First-principles data

Within band alignment in G0W0 (on r2SCAN's bands), a (0001)-oriented surface of InGeTe3 (space group P-31m) is found to have an ionisation energy by G0W0 of 5.96 eV and an electron affinity by G0W0 at the most stable face of 5.08 eV.

Within band alignment in G0W0 (on r2SCAN's bands), a (0001)-oriented surface of InSiTe3 (space group R-3) is found to have an ionisation energy by G0W0 of 6.17 eV and an electron affinity by G0W0 at the most stable face of 4.74 eV.

A (312)-oriented surface of Al4CdSb4S (space group I-4) was studied in band alignment in G0W0 (on r2SCAN's bands), where its ionisation energy by G0W0 equals 5.79 eV and its electron affinity by G0W0 at the most stable face equals 3.96 eV.

A (010)-oriented surface of BeGeN2 (space group Pna2_1) (atoms: as cut) was studied in band alignment in G0W0 (on r2SCAN's bands), where its ionisation energy by G0W0 equals 7.18 eV and its electron affinity by G0W0 equals 1.62 eV.

A (110)-oriented surface of Hg2Sb3Cl (space group C2/c) was studied in band alignment in G0W0 (on r2SCAN's bands), where its ionisation energy by G0W0 equals 5.73 eV and its electron affinity by G0W0 at the most stable face equals 4.63 eV.

A (102)-oriented surface of TlKCO3 (space group C2/c) was studied in band alignment in G0W0 (on r2SCAN's bands), where its ionisation energy by G0W0 equals 6.30 eV and its electron affinity by G0W0 at the most stable face equals 0.60 eV.

Within band alignment in G0W0 (on r2SCAN's bands), a (110)-oriented surface of zincblende GaAs (space group F-43m) is found to have an ionisation energy by G0W0 of 5.73 eV and an electron affinity by G0W0 of 4.18 eV. When it is measured, the ionisation energy is 5.47 eV ((110) face) and the electron affinity is 4.07 eV (single crystal, (110) face, photoelectric threshold minus gap).

Within band alignment in G0W0 (on r2SCAN's bands), a (0001)-oriented surface of SnCs2As2Se6 (space group P-3) is found to have an ionisation energy by G0W0 of 4.43 eV and an electron affinity by G0W0 at the most stable face of 3.36 eV.

Within band alignment in G0W0 (on r2SCAN's bands), a (100)-oriented surface of MgKAs (space group P4/nmm) (atoms: as cut) is found to have an ionisation energy by G0W0 of 4.98 eV and an electron affinity by G0W0 of 2.45 eV.

Within band alignment in G0W0 (on r2SCAN's bands), a (10-14)-oriented surface of alpha-GaLiO2 is found to have an ionisation energy by G0W0 of 7.91 eV and an electron affinity by G0W0 of 0.90 eV.

Within band alignment in G0W0 (on r2SCAN's bands), a (11-20)-oriented surface of CdMg4Te5 (space group P3m1) is found to have an ionisation energy by G0W0 of 6.70 eV and an electron affinity by G0W0 of 3.71 eV.

A (001)-oriented surface of HfBa2O4 (space group I4/mmm) was studied in band alignment in G0W0 (on r2SCAN's bands), where its ionisation energy by G0W0 equals 5.09 eV and its electron affinity by G0W0 equals -0.24 eV.

A (01-12)-oriented surface of AlScCO (space group R-3m) was studied in band alignment in G0W0 (on r2SCAN's bands) (remark: about 1.2 eV less on a face of like energy), where its ionisation energy by G0W0 equals 4.03 eV and its electron affinity by G0W0 at the most stable face equals 2.49 eV.

A (010)-oriented surface of Pb2CaO2Br2 (space group C2/m) (atoms: as cut) was studied in band alignment in G0W0 (on r2SCAN's bands), where its ionisation energy by G0W0 equals 8.18 eV and its electron affinity by G0W0 equals 4.28 eV.

A (111)-oriented surface of double perovskite Ca2NaIO6 was studied in band alignment in G0W0 (on r2SCAN's bands), where its ionisation energy by G0W0 equals 9.09 eV and its electron affinity by G0W0 equals 3.14 eV.

Within band alignment in G0W0 (on r2SCAN's bands), a (110)-oriented surface of chalcopyrite CdSiAs2 (space group I-42d) is found to have an ionisation energy by G0W0 of 5.76 eV, an electron affinity by G0W0 of 4.39 eV, a margin for making hydrogen at pH 7 by G0W0 of -0.36 eV, a margin for making oxygen at pH 7 by G0W0 of 0.51 eV and a limiting margin for splitting neutral water by G0W0 at the most stable face of -0.36 eV. Experiment gives CdSiAs2 (chalcopyrite, I-42d) an electron affinity of 3.85 eV.

Within band alignment in G0W0 (on r2SCAN's bands), a (001)-oriented surface of CsTe4 (space group P2_1/c) (remark: about 0.4 eV less on a face of like energy) is found to have an ionisation energy by G0W0 of 4.38 eV and an electron affinity by G0W0 of 3.35 eV.

A (101)-oriented surface of GeTe2 (space group I-42d) was studied in band alignment in G0W0 (on r2SCAN's bands), where its ionisation energy by G0W0 equals 5.53 eV and its electron affinity by G0W0 equals 4.57 eV.

Within band alignment in G0W0 (on r2SCAN's bands), a (100)-oriented surface of BiAgCs2F6 (space group Fm-3m) (atoms: as cut, against: InP) is found to have an ionisation energy by G0W0 of 5.16 eV, an electron affinity by G0W0 of -0.36 eV, a barrier for electrons from InP by G0W0 of 4.90 eV, a barrier for holes from InP by G0W0 of -0.82 eV and a limiting barrier from InP by G0W0 of -0.82 eV.

A (0001)-oriented surface of 2H-MoSe2 (space group P6_3/mmc) was studied in band alignment in G0W0 (on r2SCAN's bands), where its ionisation energy by G0W0 equals 5.63 eV, its electron affinity by G0W0 equals 4.34 eV, its margin for making hydrogen at pH 7 by G0W0 equals -0.31 eV, its margin for making oxygen at pH 7 by G0W0 equals 0.37 eV and its limiting margin for splitting neutral water by G0W0 at the most stable face equals -0.31 eV.

Within band alignment in G0W0 (on r2SCAN's bands), the (130) surface of BaSbO2Cl (space group Cmcm) (remark: about 0.8 eV more on a face of like energy) is found to have an ionisation energy by G0W0 of 6.35 eV and an electron affinity by G0W0 at the most stable face of 1.45 eV.

Within band alignment in G0W0 (on r2SCAN's bands), the (11-20) surface of LuGaO3 (space group P63cm) is found to have an ionisation energy by G0W0 of 7.92 eV and an electron affinity by G0W0 at the most stable face of 2.61 eV.

Within band alignment in G0W0 (on r2SCAN's bands), a (101)-oriented surface of Ag2KAsSe4 (space group I-42m) (atoms: as cut) is found to have an ionisation energy by G0W0 of 3.92 eV and an electron affinity by G0W0 of 3.08 eV.

Within band alignment in G0W0 (on r2SCAN's bands), a (110)-oriented surface of AlIn7As8 (space group F-43m) is found to have an ionisation energy by G0W0 of 5.70 eV, an electron affinity by G0W0 of 5.01 eV, a margin for making hydrogen at pH 7 by G0W0 of -0.98 eV, a margin for making oxygen at pH 7 by G0W0 of 0.45 eV and a limiting margin for splitting neutral water by G0W0 at the most stable face of -0.98 eV.

Within band alignment in G0W0 (on r2SCAN's bands), the (10-10) surface of wurtzite GaN (space group P63mc) is found to have an ionisation energy by G0W0 of 6.99 eV and an electron affinity by G0W0 of 3.42 eV. Experiment gives the (10-10) surface of GaN (P63mc) an electron affinity of 4.06 eV ((10-10) face, scanning tunnelling spectroscopy in vacuum). Experiment gives GaN (P63mc) an ionisation energy of 7.5 eV (p-type; sum of electron affinity and band gap).

The (110) surface of Y3AlO6 (space group Cmc21) was studied in band alignment in G0W0 (on r2SCAN's bands), where its ionisation energy by G0W0 equals 6.81 eV and its electron affinity by G0W0 at the most stable face equals 0.04 eV.

A (010)-oriented surface of ZnAg2SiS4 (space group Pc) (atoms: as cut) was studied in band alignment in G0W0 (on r2SCAN's bands), where its ionisation energy by G0W0 equals 6.37 eV and its electron affinity by G0W0 equals 3.24 eV.

A (11-20)-oriented surface of Mg2BaP2 (space group P-3m1) (atoms: as cut) was studied in band alignment in G0W0 (on r2SCAN's bands), where its ionisation energy by G0W0 equals 4.99 eV and its electron affinity by G0W0 equals 2.85 eV.

A (100)-oriented surface of Y2O2Te (space group I4/mmm) was studied in band alignment in G0W0 (on r2SCAN's bands), where its ionisation energy by G0W0 equals 4.86 eV and its electron affinity by G0W0 equals 2.61 eV.

Within band alignment in G0W0 (on r2SCAN's bands), a (110)-oriented surface of Cd2GeSiAs4 (space group I-4) is found to have an ionisation energy by G0W0 of 5.66 eV and an electron affinity by G0W0 at the most stable face of 4.64 eV.

Within band alignment in G0W0 (on r2SCAN's bands), a (001)-oriented surface of ZnSb4N6H18S7 (space group P-1) (atoms: as cut) is found to have an ionisation energy by G0W0 of 6.57 eV and an electron affinity by G0W0 of 3.64 eV.

Within band alignment in G0W0 (on r2SCAN's bands), a (10-10)-oriented surface of hexagonal LiI is found to have an ionisation energy by G0W0 of 8.60 eV. In experiments on LiI (Fm-3m), the ionisation energy is 7.3 eV (photoemission threshold).